DFT results

compound	space group	functional	mean atomic volume [Å³/atom]	experiment
tin triphosphide (SnP3)	R-3m, rhombohedral	DFT-PBEsol	20.2	volume 20.65 Å³/atom (diffraction)
VMo2O6	Pmn2_1, orthorhombic	r²SCAN+U	11.0	-
CdNi2O4	I4_1/amd, tetragonal	r²SCAN+U	11.0	-
Ge2AsTe3	Immm, orthorhombic	r²SCAN+rVV10	25.6	-
KInSe2	I-42d, tetragonal	DFT (r2SCAN)	32.8	KInSe2 (C2/c): volume 31.17 Å³/atom (diffraction)
Sr2Si5N8	Cc, monoclinic	r²SCAN+rVV10	12.4	-
ZrSnO4	Cmmm, orthorhombic	DFT (r2SCAN)	12.5	-
CaPr2Cu4P4	P-3m1, trigonal	DFT (r2SCAN)	18.6	-
Sb2Se2S	Pnma, orthorhombic	r²SCAN+rVV10	26.4	-
Mn4FeGe3	P-31m	DFT (r2SCAN)	13.9	-
MgCd2O3	Cmcm	DFT (r2SCAN)	13.9	-
Mg3ZnO4	I4/mmm	r²SCAN+rVV10	9.3	-